First-principles data

Formula	Symmetry	Case	Method	Remark	Result	measured
CuNiAuZn	F-43m	on the lattice of PdNiAuZn	r2SCAN meta-GGA	-	computed VBM–CBM gap 0.00 eV	-
orthorhombic GeO6Ti2	C222, #21	uniaxial [100] strain of -1.2%	HSEsol	-	computed VBM–CBM gap 5.40 eV	-
As2Te3 (diarsenic tritelluride)	-	2D sheet, biaxially strained in plane by +4.8%	GLLB-SC	-	direction-averaged hole mass mh (harmonic mean) 0.624 m_0	-
monoclinic Ag3In4Sb	Pm, #6	-	DFT (PBEsol)	-	unit cell dimension a 5.647 Å; lattice constant b 4.449 Å; unit-cell parameter c 7.304 Å; mass per unit volume 8.191 g/cm3; average nearest-neighbor distance 2.805 Å; conventional-cell β 91.81 deg	-
cubic ordered Cd0.75Zn0.25Te	P-43m, #215	-	Stillinger-Weber (force field)	-	bulk elastic modulus 45 GPa	-
trigonal PbSSeZn	P3m1, #156	uniaxial [1-100] strain of +0.75%	PBE+D3(BJ)	-	unit cell dimension a 3.937 Å; unit-cell parameter c 15.16 Å; mass per unit volume 6.290 g/cm3; average nearest-neighbor distance 2.555 Å; shortest Se–X distance (X in the first shell) 2.763 Å; maximum distance from Se to its first-shell neighbors 2.810 Å	-
MnFe2Pt4Ni5	Pmm2	-1.5% uniaxial strain along [100]	DFT (PBEsol)	-	electronic density of states near the Fermi level (within about 0.4 eV) 0.867 states/eV per atom; spin polarization ratio near the Fermi energy -30.90 %; maximum site-projected spin moment 3.432 μ_B; strain energy per atom 1.596 meV atom⁻¹; σ_uniaxial (tensile > 0) -2.684 GPa	-
alpha-elemental tin	-	-	DFT (PBE)	-	electronic density of states near the Fermi level (within about 0.2 eV) 0.077 states/eV per atom; Voigt–Reuss–Hill shear modulus 21.03 GPa; VRH Young's modulus 52.96 GPa; c11 56.35 GPa; c12 26.81 GPa; c44 26.64 GPa	C11 = 69 GPa (inelastic neutron scattering), C12 = 29.3 GPa (semiconducting form), C44 = 36.2 GPa (gray tin, 300 K); Sn (body-centred tetragonal, I41/amd): Young's modulus = 55 GPa; Sn (β (tetragonal), I41/amd): shear modulus = 20.6 GPa
monoclinic Al2GaInN4	Cm, #8	biaxially strained by -1% in the (001) plane	DFT (PBE)	-	direction-averaged hole mass mh (harmonic mean) 0.528 m_0; strain energy per atom 2.390 meV atom⁻¹; average in-plane normal stress (+ tensile, − compressive) -3.141 GPa	-
orthorhombic AgNiV	Imm2, #44	-	PET-OMat-S (machine-learned potential)	without LO-TO splitting	maximum zone-center phonon frequency (no LO-TO splitting) 249 1/cm	-
orthorhombic Al7CoCu4Ir4	Cmm2, #35	biaxially strained by -2.25% in the (100) plane	DFT-LDA	-	electronic density of states near the Fermi level (within about 0.4 eV) 0.443 states/eV per atom; spin polarization ratio near the Fermi energy -34.80 %; maximum site-projected spin moment 1.301 μ_B; strain energy per atom 15.47 meV atom⁻¹; average in-plane normal stress (+ tensile, − compressive) -8.661 GPa	-
STeTi	-	2D sheet	rSCAN	-	workfunction 5.15 eV	-